First-principles data

With r2SCAN, we obtain for Mg3Cd2HgSe6 (P3m1) (remark: without LO-TO splitting) a highest Γ-point phonon frequency of 314 1/cm.
With rev-vdW-DF2, we obtain for SnS2 (tin(IV) sulfide) (P4_2/nmc) (remark: without LO-TO splitting) a highest Γ-point phonon frequency of 368 1/cm. Measurements on SnS2 (P-3m1) find a highest zone-centre phonon of 339 cm⁻¹ (single crystal, room-temperature far-infrared reflectivity).
Calculations on Ti4Ru3Cu (Pmmm) (on the lattice of Ti4Co3Cu) with PET-OMat-S (machine-learned potential) (remark: without LO-TO splitting) yield a highest Γ-point phonon frequency of 330 1/cm.
With MACE-MPA-0 (machine-learned potential), we obtain for C54 titanium disilicide (-2.4% biaxial strain in the (001) plane) (remark: without LO-TO splitting) a highest Γ-point phonon frequency of 412 1/cm.
With BEEF-vdW, we obtain for Cd2HgS2Te (P3m1) (remark: without LO-TO splitting) a highest Γ-point phonon frequency of 266 1/cm.
With r2SCAN, we obtain for Pb3ZnS3Te (Pm) (remark: without LO-TO splitting) a highest Γ-point phonon frequency of 270 1/cm.
Calculations on Au2CdHfSe2Te2 (Fmm2) with MACE-MPA-0 (machine-learned potential) (remark: without LO-TO splitting) yield a highest Γ-point phonon frequency of 196 1/cm.
Calculations on TiZnBi (I4/mmm) (+3.6% shear strain between [110] and [001]) with r2SCAN (remark: without LO-TO splitting) yield a highest Γ-point phonon frequency of 265 1/cm.
With r2SCAN+D3(BJ), we obtain for SrSb2O4 (C2/m) (remark: without LO-TO splitting) a highest Γ-point phonon frequency of 749 1/cm.
With r2SCAN, we obtain for RbNa4CuO2Se (P4/mmm) (remark: without LO-TO splitting) a highest Γ-point phonon frequency of 663 1/cm.
Calculations on BaMoS4 (I41/a) with PBEsol (remark: without LO-TO splitting) yield a highest Γ-point phonon frequency of 492 1/cm.
With r2SCAN, we obtain for Ag2O3 (disilver trioxide) (Fdd2) (-3% biaxial strain in the (100) plane) (remark: without LO-TO splitting) a highest Γ-point phonon frequency of 609 1/cm.
With PBEsol, we obtain for GaAl2N3 (Imm2) (-0.75% uniaxial strain along [001]) (remark: without LO-TO splitting) a highest Γ-point phonon frequency of 721 1/cm.
Calculations on Nb3TiRh2 (P4mm) with PET-OMat-S (machine-learned potential) (remark: without LO-TO splitting) yield a highest Γ-point phonon frequency of 282 1/cm.
With r2SCAN+D3(BJ), we obtain for PtTiNb2S8 (P3m1) (+1.2% biaxial strain in the (0001) plane) (remark: without LO-TO splitting) a highest Γ-point phonon frequency of 392 1/cm.
Calculations on LaInSeS (Pm) (on the lattice of LaAlSeS) with PBEsol (remark: without LO-TO splitting) yield a highest Γ-point phonon frequency of 231 1/cm.